With r2SCAN, we obtain for monoclinic Co7Ge2 (space group C2/m) a V/N of 11.4 Å3/atom. With r2SCAN, we obtain for orthorhombic Gd2TiO5 a V/N of 13.9 Å3/atom. With r2SCAN, we obtain for Sc3Ni20P6 (space group Fm-3m) a V/N of 11.6 Å3/atom. With r2SCAN, we obtain for hexagonal Pt3Ge5 (space group P6_3/mmc) a V/N of 17.9 Å3/atom. With r2SCAN, we obtain for VRhGa2 (space group P4/nmm) a V/N of 14.0 Å3/atom. Calculations on NaFe4Sb12 (space group P1) with r2SCAN yield a V/N of 24.5 Å3/atom. Calculations on Pt2NiIn (space group P4/mmm) with r2SCAN yield a V/N of 15.2 Å3/atom. Calculations on In2Ge2Te5 (space group Pm) with r2SCAN+rVV10 yield a V/N of 36.3 Å3/atom. With r2SCAN, we obtain for WSi2B2 (space group Aea2) a V/N of 11.2 Å3/atom. Calculations on Cu2ZrO4 (space group P-1) with r2SCAN yield a V/N of 11.0 Å3/atom. With r2SCAN, we obtain for tetragonal MnNi6Be3Si2 (space group P4/nmm) a V/N of 10.0 Å3/atom. With r2SCAN+U, we obtain for orthorhombic Ti2OsO6 (space group Pmn2_1) a V/N of 10.6 Å3/atom. With r2SCAN+rVV10, we obtain for WO3 (space group R3c) a V/N of 12.9 Å3/atom. In experiments on WO3 (P21/c), the volume is 13.24 Å³/atom (diffraction). Calculations on monoclinic BiNbO4 (space group C2/c) with r2SCAN+rVV10 yield a V/N of 13.0 Å3/atom. When BiNbO4 (P-1) is measured, the volume is 13.55 Å³/atom (diffraction). With HSE06, we obtain for stibiocolumbite (NbSbO4) a V/N of 13.7 Å3/atom. When it is measured, the volume is 13.47 Å³/atom (diffraction). With r2SCAN, we obtain for trigonal GeRuO3 (space group P-3m1) a V/N of 11.7 Å3/atom. With r2SCAN, we obtain for triclinic K8SrCdW4ReO20(AsO4) (space group P1) a V/N of 18.7 Å3/atom. Calculations on Ta2O5 (space group I41/amd) (no spin) with r2SCAN+rVV10 yield a V/N of 13.7 Å3/atom. Experiment gives Ta2O5 (Pmmm) a volume of 12.73 Å³/atom (diffraction). With r2SCAN, we obtain for trigonal Li14MgNi3N6 (space group P31m) a V/N of 10.9 Å3/atom. With r2SCAN+rVV10, we obtain for monoclinic Co2RuSb4 (space group P2_1/c) a V/N of 18.8 Å3/atom. With r2SCAN, we obtain for monoclinic HfMo2O6 (space group P2_1/c) a V/N of 11.5 Å3/atom. Calculations on cubic Na7VO6 (space group P2_13) with r2SCANh yield a V/N of 13.8 Å3/atom. With r2SCAN, we obtain for tetragonal YbScAlSi2 (space group P4_2/mnm) a V/N of 18.6 Å3/atom. With r2SCAN, we obtain for rhombohedral TiWC2 (space group R-3m) a V/N of 10.2 Å3/atom. With r2SCAN, we obtain for CsFeMoO5 (space group P21) a V/N of 21.8 Å3/atom. With r2SCAN+U, we obtain for rhombohedral SrMnZr2O6 (space group R3) a V/N of 13.2 Å3/atom. Calculations on CaSiAs2 (space group I-42d) with r2SCAN yield a V/N of 24.1 Å3/atom. With r2SCAN+rVV10, we obtain for Fe2Ga2Te5 (space group Pmmn) a V/N of 29.2 Å3/atom. With PBEsol, we obtain for orthorhombic Nb11B2N5 (space group Pmn2_1) a V/N of 12.5 Å3/atom. Calculations on Mg3TeS2 (space group Cmc21) with r2SCAN+rVV10 yield a V/N of 25.6 Å3/atom. Calculations on AlTi4N3 MAX phase with r2SCAN yield a V/N of 11.2 Å3/atom. As measured, AlTi4N3 (P63/mmc) has a volume of 11.33 Å³/atom (diffraction). With r2SCAN+U, we obtain for orthorhombic MnSbO(BO3) (space group Pnma) a V/N of 13.3 Å3/atom.